Computed values

Task: estimate the r²SCAN result for HfO2 (space group Pbcn, no. 60).
Answer: εs 21.6
Measurements on HfO2 (phase not stated) find a static permittivity of 25 (gate dielectric).

Task: estimate the vdW-DF-C09 result for GaAlBN3 (space group P3m1, no. 156).
Answer: calculated E_gap 3.28 eV

Q: What does GGA-PBEsol give for ordered Hf0.5Zr0.5TaO4 (space group Pm, no. 6)?
A: The mean distance between the tantalum site and the 5 closest atoms is 2.071 Å.

Task: estimate the GGA-PBE result for TlGaTe2 (space group R-3m, no. 166).
Answer: DOS near EF (about ±0.2 eV) 0.261 states/eV per atom

Q: What does MACE-MPA-0 (machine-learned potential) give for Ba2Mn2Sb2O (space group P63/mmc, no. 194) (+2% (0001) biaxial strain)?
A: The V/N is 29.5 Å³ per atom.
As measured, unstrained Ba2Mn2Sb2O (P63/mmc) has a volume of 27.50 Å³/atom (diffraction).

Task: estimate the r²SCAN result for InAl2As3 (space group P3m1).
Answer: polycrystalline transverse sound velocity 2.953 km s⁻¹ and Debye temperature from elastic wave velocities 336.1 K

Task: estimate the r²SCAN result for SmAgGa3 (space group I-4m2, no. 119) (cell parameters taken from SmCuGa3).
Answer: DOS near EF (about ±0.2 eV) 0.832 states/eV per atom, spin polarization P close to the Fermi level 66.44 % and largest atomic spin magnetic moment 5.329 Bohr magnetons

Task: estimate the GGA-PBEsol result for rutile VO2 (AFM, alternating (110) planes).
Answer: DOS near EF (about ±0.4 eV) 0.751 states/eV per atom, largest atomic spin magnetic moment 0.021 Bohr magnetons and energy relative to the ferromagnetically initialized configuration 46.72 meV per V atom